DFT results

We ran revPBE on cubic BaSrRu2O6 (Fm-3m) and found that its density of states within about 0.2 eV of the Fermi level is 0.485 states/eV per atom, its spin polarisation near the Fermi level is 3.06 % and its largest spin moment on one atom is 1.005 μB.

When rocksalt HfN is calculated with optB88-vdW, the density of states within about 0.2 eV of the Fermi level is 0.312 states/eV per atom, the mean Fermi velocity is 10.69 10⁵ m/s, the shear modulus (Hill average) is 156.0 GPa, the Young's modulus (Hill average) is 393.9 GPa, the elastic constant C11 is 602.6 GPa and the elastic constant C12 is 113.4 GPa. When it is measured, the shear modulus is 202 GPa (cubic), the Young's modulus is 530 GPa (fcc), the C11 is 679 GPa (295 K, neutron scattering) and the C12 is 119 GPa (295 K, neutron scattering).

We ran GGA-PBEsol on tetragonal FeF2 (P4_2/mnm) (+2% axial strain along [110] at fixed cross-section) (remark: not the ground state) and found that its density of states within about 0.2 eV of the Fermi level is 0.539 states/eV per atom, its spin polarisation near the Fermi level is -100 %, its largest spin moment on one atom is 3.672 μB, its energy relative to the unstrained cell is 2.844 meV/atom and its uniaxial stress, positive in tension is 4.625 GPa. In the lab, unstrained FeF2 (P42/mnm) shows an ordered moment of 4 μB (for Fe, 23 K).

When a sheet of MnFeTe2 (-2% uniaxial strain in its plane, at right angles to a shortest lattice vector) is calculated with PW91, the density of states within about 0.2 eV of the Fermi level is 0.599 states/eV per atom, the spin polarisation near the Fermi level is 52.67 % and the largest spin moment on one atom is 2.079 μB.

When HfRuBi (P-62m) (at 2 GPa) is calculated with GGA-PBEsol, the density of states within about 0.2 eV of the Fermi level is 0.608 states/eV per atom.

We ran GGA-PBE on hexagonal Zr6NiTe2 (P-62m) and found that its density of states within about 0.2 eV of the Fermi level is 0.623 states/eV per atom.

When orthorhombic Nb2CN (Imm2) (under biaxial strain of +3% in the (010) plane) is calculated with r2SCAN meta-GGA, the density of states within about 0.2 eV of the Fermi level is 0.548 states/eV per atom, the mean Fermi velocity is 3.339 10⁵ m/s, the energy relative to the unstrained cell is 40.40 meV/atom and the mean in-plane stress, positive in tension is 18.11 GPa.

We ran PW91 on CuSn4 (I4/mmm) and found that its density of states within about 0.2 eV of the Fermi level is 0.461 states/eV per atom.

When rock-salt SnP (Fm-3m) (-1.5% uniaxial strain along [001]) is calculated with vdW-DF2, the density of states within about 0.2 eV of the Fermi level is 0.400 states/eV per atom, the energy relative to the unstrained cell is 1.755 meV/atom and the uniaxial stress, positive in tension is -1.491 GPa.

We ran GGA-PBE on Fe3ZnC (Pm-3m) (-0.8% biaxial strain in the (001) plane) and found that its density of states within about 0.2 eV of the Fermi level is 0.714 states/eV per atom, its spin polarisation near the Fermi level is -72.68 %, its largest spin moment on one atom is 1.510 μB, its energy relative to the unstrained cell is 2.193 meV/atom and its mean in-plane stress, positive in tension is -3.889 GPa.

When CuGeSeTe (P4/mmm) is calculated with DFT-LDA, the density of states within about 0.2 eV of the Fermi level is 0.482 states/eV per atom and the mean Fermi velocity is 6.073 10⁵ m/s.

We ran GGA-PBEsol on tetragonal TiNbCo3Al3 (P-4m2) and found that its density of states within about 0.2 eV of the Fermi level is 1.014 states/eV per atom, its spin polarisation near the Fermi level is -6.82 % and its largest spin moment on one atom is 0.776 μB.

We ran LAK on rocksalt YSe and found that its density of states within about 0.2 eV of the Fermi level is 0.505 states/eV per atom and its mean Fermi velocity is 8.467 10⁵ m/s.

When hexagonal TiAl (P-6m2) (under biaxial strain of +1.6% in the (11-20) plane) is calculated with GGA-PBE, the density of states within about 0.2 eV of the Fermi level is 1.213 states/eV per atom, the mean Fermi velocity is 2.949 10⁵ m/s, the energy relative to the unstrained cell is 3.087 meV/atom and the mean in-plane stress, positive in tension is 2.296 GPa.

We ran GGA-PBE on trigonal ZrTi2N3 (P-3m1) (under biaxial strain of -1.5% in the (0001) plane) and found that its density of states within about 0.2 eV of the Fermi level is 0.353 states/eV per atom.

We ran GGA-PBE on L12 PtNi3 (Pm-3m) and found that its density of states within about 0.2 eV of the Fermi level is 1.608 states/eV per atom, its spin polarisation near the Fermi level is -63.43 % and its largest spin moment on one atom is 0.679 μB.

We ran r2SCAN meta-GGA on hexagonal VSSe (P6_3mc) (with the lattice vectors of MoSSe) and found that its density of states within about 0.2 eV of the Fermi level is 0.131 states/eV per atom, its spin polarisation near the Fermi level is -19.00 % and its largest spin moment on one atom is 0.971 μB.

When hexagonal HfTaN2 (P-6m2) is calculated with r2SCAN meta-GGA, the density of states within about 0.2 eV of the Fermi level is 0.320 states/eV per atom and the mean Fermi velocity is 4.933 10⁵ m/s.

We ran WC on collapsed tetragonal CaFe2As2 (I4/mmm) (under biaxial strain of -2.4% in the (110) plane, other dimensions fixed) and found that its density of states within about 0.2 eV of the Fermi level is 0.498 states/eV per atom.

When trigonal CuInSn (P3m1) is calculated with revPBE, the density of states within about 0.2 eV of the Fermi level is 0.343 states/eV per atom and the mean Fermi velocity is 10.61 10⁵ m/s.

When Cu6SnGe (Pmm2) is calculated with optB88-vdW, the density of states within about 0.2 eV of the Fermi level is 0.281 states/eV per atom.

We ran DFT-LDA on tetragonal LaIrP (I4_1md) and found that its density of states within about 0.2 eV of the Fermi level is 0.637 states/eV per atom.

We ran GGA-PBEsol on rocksalt AlP (Fm-3m) and found that its density of states within about 0.2 eV of the Fermi level is 0.333 states/eV per atom, its mean Fermi velocity is 6.649 10⁵ m/s, its shear modulus (Hill average) is 47.30 GPa, its Young's modulus (Hill average) is 123.9 GPa, its elastic constant C11 is 206.3 GPa and its elastic constant C12 is 60.02 GPa.

When trigonal SnSi2Ge3 (P3m1) (under biaxial strain of +3% in the (0001) plane) is calculated with GGA-PBEsol, the density of states within about 0.2 eV of the Fermi level is 0.046 states/eV per atom, the energy relative to the unstrained cell is 19.01 meV/atom and the mean in-plane stress, positive in tension is 4.119 GPa.